How well do first-principles methods describe ilmenite (FeTiO3)?

Density. Calculations give 4.981 g/cm³ with PBEsol, 4.79 g/cm³ with PBE, 4.8 g/cm³ with HSE06, 4.95 g/cm³ with r2SCAN+rVV10 and 4.91 g/cm³ with r2SCAN. Measurements give 4.72 g/cm³ (ilmenite, from specific gravity).

Volume. Calculations give 10.18 Å³/atom with r2SCAN+rVV10, 10.51 Å³/atom with PBE0, 10.1 Å³/atom with PBEsol, 10.27 Å³/atom with PET-OMATPES (a learned potential that was trained on r2SCAN), at its own relaxed structure and not DFT's, 10.26 Å³/atom with r2SCAN, 10.5 Å³/atom with HSE06, 9.75 Å³/atom with LDA, 10.52 Å³/atom with PBE, 10.22 Å³/atom with HSEsol, 10.39 Å³/atom with optB88-vdW, 10.27 Å³/atom with optB86b-vdW, 10.29 Å³/atom with PBE+D3, 10.92 Å³/atom with PET-OMat-S (machine-learned potential) and 10.24 Å³/atom with r2SCAN+D4. In the lab it is 10.53 Å³/atom (diffraction).

Formation energy. Calculations give -2.066 eV/atom with revPBE, -2.231 eV/atom with revTPSS, -2.592 eV/atom with r2SCAN+rVV10, -2.589 eV/atom with PBE0, -2.651 eV/atom with r2SCANh, -2.239 eV/atom with BEEF-vdW, -2.204 eV/atom with PBE, -2.474 eV/atom with optB88-vdW, -2.571 eV/atom with HSE06, -2.385 eV/atom with MS2, -2.223 eV/atom with PBE+D3, -2.557 eV/atom with r2SCAN+D3, -2.46 eV/atom with LDA and -2.682 eV/atom with B3LYP. Measurements give -1231.9 kJ/mol, or -2.5537 eV/atom (formation enthalpy, ilmenite, 298.15 K), -1207.1 kJ/mol, or -2.5022 eV/atom (formation enthalpy, 298 K), -1237 kJ/mol, or -2.565 eV/atom (formation enthalpy, 298 K, Kubaschewski's thermochemical tables) and -1246.4 kJ/mol, or -2.5836 eV/atom (formation enthalpy, 298 K).

Lattice constant a. Calculations give 5.061 Å with revPBE+D3, 5.054 Å with PBE+D3, 5.069 Å with optB88-vdW, 5.077 Å with PBE0, 5.084 Å with PBE, 5.048 Å with vdW-DF3-opt2, 5.037 Å with vdW-DF-cx, 5.02 Å with AM05, 5.077 Å with HSE06, 5.024 Å with PBEsol, 5.052 Å with optB86b-vdW, 4.966 Å with LDA, 5.084 Å with r2SCAN and 5.072 Å with r2SCAN+D3. In the lab it is 5.08 Å (ilmenite), 5.088 Å (ilmenite), 5.09 Å (E2_2) and 5.082 Å (ilmenite).

Lattice constant c. Calculations give 13.7 Å with LDA, 14.31 Å with revPBE, 13.85 Å with LAK, 14.09 Å with PBE, 13.9 Å with AM05, 13.76 Å with r2SCAN, 14.13 Å with HSE06, 14.13 Å with PBE0, 13.87 Å with PBEsol, 13.96 Å with HSEsol, 14.1 Å with rVV10, 13.95 Å with PBE+D3, 13.83 Å with revTPSS and 14.27 Å with BEEF-vdW. Experiment gives 14.18 Å (ilmenite, 298 K, neutron diffraction), 14.092 Å (ilmenite, powder, hexagonal setting), 14.042 Å (ilmenite) and 14.055 Å (ilmenite).

Highest zone-center phonon (calculated without LO-TO splitting). Calculations give 656.1 cm⁻¹ with MACE-MPA-0 (machine-learned potential), 612.8 cm⁻¹ with r2SCAN and 615 cm⁻¹ with PBEsol. Experiment gives 681.7 cm⁻¹ (ilmenite, 300 K, Raman spectroscopy).